Computed values

Formula  Symmetry  System  Theory  Remark  Result  measured
rhombohedral RbPbCl3  No. 160  -  r2SCAN+rVV10  -  theoretical density 2.70 g/cm³; crystal binding energy relative to isolated atoms 3.19 eV/atom  -
YCoB2O6  P212121  -  r2SCAN+U  -  volume 9.0 Å3/atom  -
NaCl  -  -  DFT-HSE06  -  calculated minimum vertical gap between the valence and conduction bands 6.65 eV  band gap = 8.5 eV
KAsTeO6  P312  -  r2SCAN+rVV10  -  G 37 GPa; Young modulus 94 GPa  -
monoclinic Ca2AlVO6  No. 14  ion: H, by: interstitial, directions: 3  a learned potential (on structures that it relaxed and DFT didn't)  -  MLIP hydrogen interstitial migration energy for three-dimensional diffusion 0.46 eV  -
triclinic SnSe7  No. 1  -  r2SCAN+rVV10  -  ΔEf -0.14 eV/atom  -
monoclinic CrAu5  No. 12  -  DFT-r2SCAN  -  net magnetic moment μ 0.00 μ_B/atom  -
HfRh2Sn2  Pmmn  -  DFT-r2SCAN  -  G 41 GPa; Young modulus 112 GPa  -
monoclinic ordered Hg0.5Cd0.5O  No. 14  -  DFT-HSE06  -  calculated minimum vertical gap between the valence and conduction bands 1.49 eV  -
tetragonal TlInTe2  I4/mcm  -  evGW0  -  calculated band gap 1.26 eV  band gap = 0.86 eV (indirect)
Na3Li3Cu5F21  P321  -  r2SCAN+U  -  G 31 GPa; Young modulus 79 GPa  -
tetragonal La2WO5  No. 84  -  DFT-r2SCAN  -  net magnetic moment μ 0.00 μ_B/atom  -
YN  P63/mmc  -  DFT-r2SCAN  -  ΔEf -1.75 eV/atom  YN (fcc, Fm-3m): formation enthalpy = -71.5 kcal/mol (298 K)
monoclinic Zr2GeN4  No. 10  -  DFT-r2SCAN  -  volume 12.8 Å3/atom  -
Sr5VSb4  R3  -  DFT-r2SCAN  -  volume 33.4 Å3/atom  -
hexagonal MnNiGe  No. 194  -  DFT-r2SCAN  -  bulk modulus 138 GPa  -
AgAl2O4  Pnnm  -  DFT-r2SCAN  -  theoretical density 3.76 g/cm³; formation energy with respect to competing phases 214 meV per atom; crystal binding energy relative to isolated atoms 5.27 eV/atom  -
(112) tetragonal Cu3VO4 surface  No. 121  -  DFT-r2SCAN  -  surface energy γ 0.43 J/m2  -
monoclinic AuSiNS  No. 15  -  DFT-r2SCAN  -  net magnetic moment μ 0.00 μ_B/atom  -
SmMoMnGe2  P4/nmm  (103) surface  DFT-r2SCAN  -  surface energy γ 1.12 J/m2  -
FePt2Cu  I4/mmm  (114) surface  DFT-r2SCAN  -  surface energy γ 2.16 J/m2  -
trigonal Fe4In2O9  No. 165  -  DFT-r2SCAN  -  net magnetic moment μ 0.00 μ_B/atom  -
ScZrN  R3m  -  DFT-r2SCAN  the magnetic order is undecided  maximum on-site magnetic moment 0.32 μ_B; Js 0.00 T; absolute spin polarisation at the Fermi level 0.00 %; E(lowest non-FM order) − E(FM) -2 meV per magnetic atom  -
triclinic LaMg2AsS5  No. 2  -  r2SCAN+rVV10  -  theoretical density 3.79 g/cm³; crystal binding energy relative to isolated atoms 4.40 eV/atom  -
NaIn2Bi  Cmcm  -  r2SCAN+rVV10  -  theoretical density 6.98 g/cm³; crystal binding energy relative to isolated atoms 2.41 eV/atom; total density of states (TDOS) at EF 0.345 per eV per atom  -
Ag4NiTe4  Pca21  -  r2SCAN+rVV10  -  volume 22.3 Å3/atom  -
Dy2Mn3Si  R-3m  -  DFT-r2SCAN  -  theoretical density 7.64 g/cm³; total density of states (TDOS) at EF 0.69 per eV per atom  -
orthorhombic CuPd2F6  No. 60  -  DFT-r2SCAN  -  net magnetic moment μ 0.00 μ_B/atom  -
Ti2RuAl  P4/mmm  -  DFT-PBEsol  -  theoretical density 6.24 g/cm³; formation energy with respect to competing phases 83 meV per atom; total density of states (TDOS) at EF 1.09 per eV per atom  -
hexagonal Ba3H5  No. 193  -  DFT-r2SCAN  -  theoretical density 4.37 g/cm³; formation energy with respect to competing phases 32 meV per atom; crystal binding energy relative to isolated atoms 2.79 eV/atom; total density of states (TDOS) at EF 0.18 per eV per atom  -
Nb4MoAs4  I4/m  (110) surface  DFT-PBEsol  -  surface energy γ 1.03 J/m2  -
trigonal BaOs2O6  No. 162  -  DFT-HSE06  -  calculated minimum vertical gap between the valence and conduction bands 2.34 eV  -